With LDA, we obtain for gray arsenic ((0001)-plane biaxial strain: +1.2%) a volume of 20.6 Å³/atom. In experiments on unstrained As (R-3m), the volume is 21.52 Å³/atom (299 K, diffraction).
Calculations on RaSiCl6 (R-3) with MS1 yield a volume of 26.1 Å³/atom.